Computed values

- trigonal CaAl$_{2}$Si$_{2}$ (P$\bar{3}$m1), +3% biaxial strain in the (0001) plane, other dimensions held: PBE (remark: without LO-TO splitting) highest-frequency Γ mode without LO–TO splitting 337 1/cm
- tetragonal ordered Ge$_{0.9}$Si$_{0.1}$ (I$\bar{4}$m2), +1.5% shear strain between [100] and [001]: PET-OMAD-S (machine-learned potential) (remark: without LO-TO splitting) highest-frequency Γ mode without LO–TO splitting 381 1/cm
- orthorhombic Ni$_{2}$GeTi (Pmmn): PBEsol (remark: without LO-TO splitting) highest-frequency Γ mode without LO–TO splitting 304 1/cm
- zincblende zinc(II) sulfide, +1.5% uniaxial strain along [111], other dimensions held: PBEsol (remark: without LO-TO splitting) highest-frequency Γ mode without LO–TO splitting 274 1/cm [measured: unstrained ZnS (F-43m): highest zone-centre phonon = 277 cm⁻¹ (Raman scattering at room temperature)]
- trigonal ordered Cd$_{0.5}$Zn$_{0.5}$S (P3m1), -3% biaxial strain in the (0001) plane: r2SCAN (remark: without LO-TO splitting) highest-frequency Γ mode without LO–TO splitting 355 1/cm
- Ba2Co2OS2F2 (I4/mmm): PET-OMat-S (machine-learned potential) (remark: without LO-TO splitting) highest-frequency Γ mode without LO–TO splitting 384 1/cm
- intermetallic Li2AuCuCd4 (R3m): PET-OMAD-S (machine-learned potential) (remark: without LO-TO splitting) highest-frequency Γ mode without LO–TO splitting 358 1/cm
- Ga4Al2P3As3 (Pm): PET-OMat-S (machine-learned potential) (remark: without LO-TO splitting) highest-frequency Γ mode without LO–TO splitting 405 1/cm